Calculated properties

ZrTi3Co2Ni2Ge4 (Pm) (pressurized to 3 GPa) was studied in r2SCAN, where its unit cell dimension a equals 6.280 angstrom, its unit cell dimension b equals 3.750 angstrom, its c lattice constant equals 7.068 angstrom, its density ρ equals 7.590 g/cc, its average distance from each atom to its closest neighbor equals 2.437 angstrom and its min. Ge–1NN distance equals 2.327 angstrom.
Within r2SCAN, TiHfN2 (R-3m) (pressurized to 8 GPa) is found to have a unit cell dimension a of 3.088 angstrom, a c lattice constant of 14.97 angstrom, a density ρ of 10.25 g/cc, an average distance from each atom to its closest neighbor of 2.166 angstrom, a min. Hf–1NN distance of 2.197 angstrom and a longest Hf–neighbour distance in the first coordination sphere of 2.197 angstrom.
Ga3AlN4 (P3m1) (uniaxial [0001] strain of -0.8%) was studied in r2SCAN, where its unit cell dimension a equals 3.172 angstrom, its c lattice constant equals 20.42 angstrom, its density ρ equals 5.454 g/cc, its average distance from each atom to its closest neighbor equals 1.922 angstrom, its min. Al–1NN distance equals 1.883 angstrom and its longest Al–neighbour distance in the first coordination sphere equals 1.914 angstrom.
Within r2SCAN, ZrNi2Al5 (I4/mmm) is found to have a unit cell dimension a of 3.996 angstrom, a c lattice constant of 14.47 angstrom, a density ρ of 4.939 g/cc and an average distance from each atom to its closest neighbor of 2.502 angstrom. In the lab, it shows a = 4.01 Å (tetragonal).
chalcopyrite MgSiP2 (uniaxial [110] strain of -4.5%) was studied in HSE06, where its unit cell dimension a equals 5.587 angstrom, its c lattice constant equals 10.48 angstrom, its density ρ equals 2.325 g/cc, its average distance from each atom to its closest neighbor equals 2.302 angstrom, its min. Si–1NN distance equals 2.235 angstrom and its longest Si–neighbour distance in the first coordination sphere equals 2.249 angstrom. Measurements on unstrained MgSiP2 (chalcopyrite, I-42d) find a = 5.72, c = 10.12 Å (298 K) and a density of 2.296 g/cm³ (X-ray).
Within r2SCAN+D3(BJ), β-MoTe2 is found to have a unit cell dimension a of 6.321 angstrom, a unit cell dimension b of 3.495 angstrom, a c lattice constant of 13.99 angstrom, a density ρ of 7.555 g/cc, an average distance from each atom to its closest neighbor of 2.733 angstrom and a lattice angle β of the conventional cell of 92.89 deg. Experiment gives it a = 6.32, b = 3.469, c = 13.86 Å (1T' monoclinic, single crystal, 300 K, single-crystal X-ray diffraction, on the paper's own axes) and a density of 7.67 g/cm³ (β, monoclinic).
Within r2SCAN, Ti2Fe3Al (P4/mmm) (+2% uniaxial strain along [001]) is found to have a unit cell dimension a of 2.902 angstrom, a c lattice constant of 8.846 angstrom, a density ρ of 6.471 g/cc, an average distance from each atom to its closest neighbor of 2.514 angstrom, a min. Al–1NN distance of 2.526 angstrom and a longest Al–neighbour distance in the first coordination sphere of 2.902 angstrom.
Within PBEsol, Mg2Sc2Co (I4/mmm) (pressurized to 4 GPa) is found to have a unit cell dimension a of 3.085 angstrom, a c lattice constant of 19.27 angstrom, a density ρ of 3.575 g/cc, an average distance from each atom to its closest neighbor of 2.793 angstrom, a min. Sc–1NN distance of 2.641 angstrom and a longest Sc–neighbour distance in the first coordination sphere of 3.159 angstrom.
Pr2Fe2O3Se2 (I4/mmm) (-3% biaxial strain parallel to (001)) was studied in PBEsol, where its unit cell dimension a equals 3.820 angstrom, its c lattice constant equals 18.45 angstrom, its density ρ equals 7.398 g/cc, its average distance from each atom to its closest neighbor equals 2.233 angstrom, its min. Pr–1NN distance equals 2.283 angstrom and its longest Pr–neighbour distance in the first coordination sphere equals 2.283 angstrom. Measurements on unstrained Pr2Fe2O3Se2 (I4/mmm) find a = 4.047 Å (powder X-ray diffraction).
Bi2WO6 (Aea2) was studied in HSE06, where its unit cell dimension a equals 5.491 angstrom, its unit cell dimension b equals 16.69 angstrom, its c lattice constant equals 5.545 angstrom, its density ρ equals 9.123 g/cc, its average distance from each atom to its closest neighbor equals 1.962 angstrom and its min. O–1NN distance equals 1.781 angstrom. In experiments on Bi2WO6 (Aea2), a = 5.461 Å (nanostructure, powder XRD, on the paper's own axes). In experiments on Bi2WO6 (Pca21), the density is 9.5 g/cm³.
Within HSE06+D3, TiZr3S4Se4 (P3m1) (uniaxial [1-100] strain of +1%) is found to have a unit cell dimension a of 7.366 angstrom, a c lattice constant of 6.102 angstrom, a density ρ of 4.461 g/cc, an average distance from each atom to its closest neighbor of 2.529 angstrom, a min. S–1NN distance of 2.452 angstrom and a longest S–neighbour distance in the first coordination sphere of 2.549 angstrom.
Within HSE06+D3, C2H6Se6 (P2_1/c) is found to have a unit cell dimension a of 9.314 angstrom, a unit cell dimension b of 4.342 angstrom, a c lattice constant of 15.42 angstrom, a density ρ of 2.902 g/cc, an average distance from each atom to its closest neighbor of 1.517 angstrom and a lattice angle β of the conventional cell of 112.4 deg.
Within r2SCAN, Mo6Co7 (R-3m) (uniaxial [0001] strain of +1.6%) is found to have a unit cell dimension a of 4.735 angstrom, a c lattice constant of 25.96 angstrom, a density ρ of 9.763 g/cc, an average distance from each atom to its closest neighbor of 2.477 angstrom, a min. Co–1NN distance of 2.344 angstrom and a longest Co–neighbour distance in the first coordination sphere of 2.841 angstrom. In experiments on unstrained Mo6Co7 (μ (Fe7W6 type), R-3m), a = 4.762, c = 25.615 Å (single crystal, X-ray diffraction).
Within r2SCAN, Sc6CuTeSe (P-6) is found to have a unit cell dimension a of 7.641 angstrom, a c lattice constant of 3.719 angstrom, a density ρ of 4.767 g/cc and an average distance from each atom to its closest neighbor of 2.803 angstrom.
SrIr2B2 (Fddd) was studied in r2SCAN, where its unit cell dimension a equals 6.067 angstrom, its unit cell dimension b equals 9.436 angstrom, its c lattice constant equals 10.74 angstrom, its density ρ equals 10.66 g/cc and its average distance from each atom to its closest neighbor equals 2.304 angstrom. When it is measured, a = 6.027 Å (axes reordered to a<b<c, on the paper's own axes).
Ge3Si4C3 (Cm) (at 4 GPa) was studied in r2SCAN (remark: doubtful: the k-mesh, or the interpolation on it, may be too coarse), where its unit cell dimension a equals 18.25 angstrom, its unit cell dimension b equals 3.313 angstrom, its c lattice constant equals 4.757 angstrom, its min. Ge–1NN distance equals 1.982 angstrom and its longest Ge–neighbour distance in the first coordination sphere equals 2.353 angstrom.
Ag2CdZn3Ga2S8 (P1) (pressurized to 4 GPa) was studied in HSE06, where its unit cell dimension a equals 6.340 angstrom, its unit cell dimension b equals 6.587 angstrom, its c lattice constant equals 7.816 angstrom, its density ρ equals 4.681 g/cc, its average distance from each atom to its closest neighbor equals 2.307 angstrom and its min. Ag–1NN distance equals 2.476 angstrom.
Within r2SCAN, Ti3In (I4/mmm) is found to have a unit cell dimension a of 4.053 angstrom, a c lattice constant of 8.780 angstrom, a density ρ of 5.951 g/cc and an average distance from each atom to its closest neighbor of 2.866 angstrom.
AlIn3N4 (Amm2) was studied in HSE06, where its unit cell dimension a equals 3.412 angstrom, its unit cell dimension b equals 8.481 angstrom, its c lattice constant equals 8.128 angstrom, its density ρ equals 6.036 g/cc and its average distance from each atom to its closest neighbor equals 2.015 angstrom.
HfZrPt12In2 (I4/mmm) was studied in r2SCAN, where its unit cell dimension a equals 5.688 angstrom, its c lattice constant equals 16.00 angstrom, its density ρ equals 18.23 g/cc, its average distance from each atom to its closest neighbor equals 2.816 angstrom, its min. In–1NN distance equals 2.844 angstrom and its longest In–neighbour distance in the first coordination sphere equals 2.866 angstrom.
Within r2SCAN, RhSn2 (Cmce) (+2% biaxial strain in the (010) plane) is found to have a unit cell dimension a of 12.55 angstrom, a unit cell dimension b of 6.230 angstrom, a c lattice constant of 6.444 angstrom, a density ρ of 8.971 g/cc, an average distance from each atom to its closest neighbor of 2.777 angstrom and a min. Rh–1NN distance of 2.775 angstrom. In the lab, unstrained RhSn2 (CoGe2 type) shows a density of 9.39 g/cm³ (low-temperature form).
UGeSe (I4/mmm) (uniaxial [001] strain of +1.5%) was studied in PBEsol, where its unit cell dimension a equals 3.896 angstrom, its c lattice constant equals 16.29 angstrom, its density ρ equals 10.46 g/cc, its average distance from each atom to its closest neighbor equals 2.818 angstrom, its min. Se–1NN distance equals 2.849 angstrom and its longest Se–neighbour distance in the first coordination sphere equals 2.944 angstrom. Experimentally, unstrained UGeSe (UGeTe type, I4/mmm) has a = 3.933, c = 16.966 Å (X-ray powder diffraction). Experimentally, unstrained UGeSe (tetragonal, P4/nmm) has a density of 9.86 g/cm³ (calculated from X-ray lattice parameters).
laitakarite (Bi4Se3) (R-3m) (+1.2% uniaxial strain along [0001]) was studied in r2SCAN+D3(BJ), where its unit cell dimension a equals 4.256 angstrom, its c lattice constant equals 41.28 angstrom, its density ρ equals 8.252 g/cc, its average distance from each atom to its closest neighbor equals 2.945 angstrom, its min. Bi–1NN distance equals 2.882 angstrom and its longest Bi–neighbour distance in the first coordination sphere equals 3.086 angstrom. Measurements on unstrained Bi4Se3 (laitakarite type, R-3m) find a = 4.27, c = 39.97 Å.
Cd2ZnS2Se (Cmc2_1) was studied in r2SCAN, where its unit cell dimension a equals 12.24 angstrom, its unit cell dimension b equals 7.128 angstrom, its c lattice constant equals 6.716 angstrom, its density ρ equals 4.912 g/cc and its average distance from each atom to its closest neighbor equals 2.425 angstrom.